Computed values

[PET-OMAD-S (machine-learned potential)] rock-salt HfB: bulk modulus K = 178 GPa
[DFT (PBE)] hexagonal LaCl3: bulk modulus K = 32 GPa; vs lab value: bulk modulus 30.1 GPa
[PET-OMAD-S (machine-learned potential)] cubic Sc4SeN3 in Pm-3m, cubic: bulk modulus K = 165 GPa
[PET-OMAD-S (machine-learned potential)] Sc3BSn in Pm-3m: bulk modulus K = 84 GPa
[PET-OMAD-S (machine-learned potential)] fcc Ir in Fm-3m, cubic, 4 GPa: bulk modulus K = 409 GPa; vs lab value: Ir (cubic, Fm-3m) at ambient pressure: bulk modulus 370.37 GPa (298 K)
[DFT (PBE)] rock-salt RbBr: bulk modulus K = 12 GPa; vs lab value: bulk modulus 13 GPa (polycrystal, 298 K)
[DFT (PBEsol)] tetragonal Co2IrTa in P4/mmm, tetragonal: bulk modulus K = 298 GPa
[PET-OMat-S (machine-learned potential)] tetragonal TiSnHfN3 in I4mm, tetragonal: bulk modulus K = 149 GPa
[DFT (PBEsol)] B2 AgSc: bulk modulus K = 93 GPa
[DFT (PBEsol)] cubic ZnS, -1.5% uniaxial strain parallel to [111]: bulk modulus K = 82 GPa; vs lab value: unstrained ZnS (sphalerite, F-43m): bulk modulus 77.1 GPa (298 K, adiabatic)
[DFT (PBEsol)] wurtzite GaN in P6_3mc, hexagonal, biaxial ε_∥ = -1.6%, (11-20) plane: bulk modulus K = 208 GPa; vs lab value: unstrained GaN (wurtzite, P63mc): bulk modulus 210 GPa (Brillouin scattering)
[DFT (PBEsol)] B1 SrTe, biaxial ε_∥ = +2.4%, (110) plane: bulk modulus K = 31 GPa; vs lab value: SrTe (Fm-3m): bulk modulus 40 GPa (powder, high-pressure X-ray diffraction)